Calculated properties

In the lab, ZnO (P63mc) at ambient pressure shows a shear modulus of 45.5 GPa (single crystal, 298 K) and a Young's modulus of 120 GPa (303 K). In the lab, ZnO (hexagonal, P63mc) at ambient pressure shows a C11 of 207 GPa (single crystal, 293 K, ultrasonic). In the lab, ZnO (zincite, P63mc) at ambient pressure shows a C12 of 121.1 GPa (single crystal, 298 K) and a C13 of 105.1 GPa (single crystal, 298 K). At the GGA-PBEsol level, B4 zinc monoxide (P = 12 GPa) shows a G_Hill of 28.48 GPa, an aggregate Young's modulus Y (VRH) of 81.54 GPa, a stiffness matrix element C11 of 238.0 GPa, a stiffness matrix element C12 of 185.2 GPa and a stiffness matrix element C13 of 172.3 GPa. At the PET-OMAD-S (machine-learned potential) level, Ga2 Ge1 Mg1 N4 in I4̄, No. 82 shows a G_Hill of 92.31 GPa, an aggregate Young's modulus Y (VRH) of 233.9 GPa, a stiffness matrix element C11 of 239.2 GPa, a stiffness matrix element C12 of 130.8 GPa, a stiffness matrix element C13 of 129.5 GPa and a stiffness matrix element C33 of 249.3 GPa. According to PET-OMAD-S (machine-learned potential), Na2HF in P4/mmm has a G_Hill of 26.86 GPa, an aggregate Young's modulus Y (VRH) of 62.00 GPa, a highest Γ-point phonon frequency of the simulation cell of 838.5 1/cm, a mixing enthalpy with respect to Fm3̄m NaF and Fm3̄m NaH of 0.665 meV atom⁻¹, an isotropic Poisson ratio (VRH) of 0.154 and a longitudinal wave velocity of the polycrystalline aggregate of 5.593 km s⁻¹. At the PET-MAD-S 1.6 (machine-learned potential) level, C1 N2 Ti2 V1 in P3m1, No. 156 shows a G_Hill of 154.0 GPa, an aggregate Young's modulus Y (VRH) of 385.9 GPa, a stiffness matrix element C11 of 459.0 GPa, a stiffness matrix element C12 of 154.2 GPa, a stiffness matrix element C13 of 177.4 GPa and a stiffness matrix element C33 of 407.3 GPa. According to GGA-PBEsol, ordered Mg₀.₇₅Zn₀.₂₅O in P4/mmm, No. 123 (-2.4% biaxial strain parallel to (001)) has a G_Hill of 118.8 GPa, an aggregate Young's modulus Y (VRH) of 293.6 GPa, a stiffness matrix element C11 of 393.1 GPa, a stiffness matrix element C12 of 109.8 GPa and a stiffness matrix element C13 of 110.1 GPa. At the GGA-PBEsol level, Al1 B1 N2 in P3m1, No. 156 (-1.2% biaxial strain parallel to (101̄0)) shows a G_Hill of 140.7 GPa, an aggregate Young's modulus Y (VRH) of 358.8 GPa, a strain energy Es of 4.215 meV atom⁻¹, an avg. in-plane stress (+ = tension) of -6.756 GPa and an isotropic Poisson ratio (VRH) of 0.275. At the PET-OMAD-S (machine-learned potential) level, smithsonite (zinc(II) carbonate) shows a G_Hill of 58.07 GPa, an aggregate Young's modulus Y (VRH) of 151.1 GPa, a stiffness matrix element C11 of 257.5 GPa, a stiffness matrix element C12 of 106.8 GPa, a stiffness matrix element C13 of 72.71 GPa and a stiffness matrix element C33 of 163.1 GPa. At the PET-OMAD-S (machine-learned potential) level, purple plague (gold dialuminide) in Fm3̄m, No. 225 shows a G_Hill of 36.29 GPa, an aggregate Young's modulus Y (VRH) of 97.30 GPa, a stiffness matrix element C11 of 133.2 GPa, a stiffness matrix element C12 of 85.87 GPa, a stiffness matrix element C44 of 48.33 GPa and an isotropic Poisson ratio (VRH) of 0.341. Measurements on GaSb (F-43m) find a shear modulus of 34 GPa (polycrystal, 298 K), a Young's modulus of 85 GPa (polycrystal, 298 K), a C11 of 88.42 GPa (zincblende, 298 K), a C12 of 40.4 GPa (ZnS type, single crystal, adiabatic), a C44 of 43.2 GPa (300 K) and a Poisson's ratio of 0.31 (zincblende). According to GGA-PBEsol, zincblende gallium(III) antimonide in F4̄3m, No. 216 has a G_Hill of 30.78 GPa, an aggregate Young's modulus Y (VRH) of 77.09 GPa, a stiffness matrix element C11 of 81.10 GPa, a stiffness matrix element C12 of 37.21 GPa, a stiffness matrix element C44 of 38.62 GPa and an isotropic Poisson ratio (VRH) of 0.252. When ZnS (F-43m) is measured, the C44 is 46.1 GPa (at room temperature, on a single crystal). When ZnS (F-43m) at ambient pressure is measured, the Young's modulus is 73.8 GPa (multispectral grade, hot isostatically pressed). When ZnS (cubic, F-43m) at ambient pressure is measured, the C12 is 64.6 GPa. When ZnS (sphalerite, F-43m) at ambient pressure is measured, the shear modulus is 31.5 GPa (298 K) and the Poisson's ratio is 0.29 (CVD material). When ZnS (zincblende, F-43m) at ambient pressure is measured, the C11 is 103.2 GPa (293 K, resonance method). According to PET-OMAD-S (machine-learned potential), zincblende zinc(II) sulfide (P = 5 GPa) has a G_Hill of 32.25 GPa, an aggregate Young's modulus Y (VRH) of 87.20 GPa, a stiffness matrix element C11 of 122.7 GPa, a stiffness matrix element C12 of 85.77 GPa, a stiffness matrix element C44 of 46.88 GPa and an isotropic Poisson ratio (VRH) of 0.352. At the PET-MAD-S 1.6 (machine-learned potential) level, C1 Nb1 W1 in P4/nmm, No. 129 shows a G_Hill of 132.6 GPa, an aggregate Young's modulus Y (VRH) of 342.9 GPa, a stiffness matrix element C11 of 412.2 GPa, a stiffness matrix element C12 of 208.1 GPa, a stiffness matrix element C13 of 183.8 GPa and a stiffness matrix element C33 of 512.7 GPa. When HgTe (F-43m) at ambient pressure is measured, the shear modulus is 14.7 GPa, the Young's modulus is 39.4 GPa (290 K, Hill average from single-crystal stiffnesses), the C11 is 59.7 GPa and the Poisson's ratio is 0.35 (290 K, Hill average from single-crystal stiffnesses). When HgTe (zinc blende, F-43m) at ambient pressure is measured, the C44 is 21.1 GPa (300 K). When HgTe (zincblende, F-43m) at ambient pressure is measured, the C12 is 38.1 GPa (290 K). At the GGA-PBEsol level, HgTe in F-43m (at 6 GPa) shows a G_Hill of 10.92 GPa, an aggregate Young's modulus Y (VRH) of 31.17 GPa, a stiffness matrix element C11 of 78.29 GPa, a stiffness matrix element C12 of 67.34 GPa, a stiffness matrix element C44 of 17.30 GPa and an isotropic Poisson ratio (VRH) of 0.427. Experiment gives CdS (hexagonal, P63mc) a shear modulus of 15 GPa (polycrystal, 293 K) and a Young's modulus of 42 GPa (polycrystal, 293 K). At the GGA-PBEsol level, CdS (cadmium(II) sulfide) in P6₃mc, No. 186 shows a G_Hill of 17.61 GPa, an aggregate Young's modulus Y (VRH) of 48.26 GPa, a stiffness matrix element C11 of 87.11 GPa, a stiffness matrix element C12 of 53.18 GPa and a stiffness matrix element C13 of 44.87 GPa. At the GGA-PBEsol level, ordered Ge₀.₅Si₀.₅C in P4̄m2, No. 115 (-1% biaxial strain parallel to (100)) shows a G_Hill of 170.0 GPa, an aggregate Young's modulus Y (VRH) of 404.8 GPa, a strain energy Es of 3.730 meV atom⁻¹, an avg. in-plane stress (+ = tension) of -5.220 GPa and an isotropic Poisson ratio (VRH) of 0.191. According to PET-MAD-S 1.6 (machine-learned potential), Tl2InGaSe4 in I-42m has a G_Hill of 12.68 GPa, an aggregate Young's modulus Y (VRH) of 32.99 GPa, a highest Γ-point phonon frequency of the simulation cell of 249.3 1/cm, a mixing enthalpy with respect to I4/mcm TlInSe₂ and I4/mcm TlGaSe₂ of 0.649 meV atom⁻¹, an isotropic Poisson ratio (VRH) of 0.301 and a longitudinal wave velocity of the polycrystalline aggregate of 2.562 km s⁻¹. Experiment gives CoSi (P213) a C11 of 345.3 GPa (single crystal, 300 K), a C12 of 133.2 GPa (single crystal, 6.5 K, sound velocities) and a C44 of 115.9 GPa (single crystal, 300 K). According to GGA-PBEsol, B20 cobalt monosilicide in P2₁3, No. 198 has a G_Hill of 128.3 GPa, an aggregate Young's modulus Y (VRH) of 327.1 GPa, a stiffness matrix element C11 of 408.2 GPa, a stiffness matrix element C12 of 159.1 GPa, a stiffness matrix element C44 of 130.8 GPa and an isotropic Poisson ratio (VRH) of 0.275.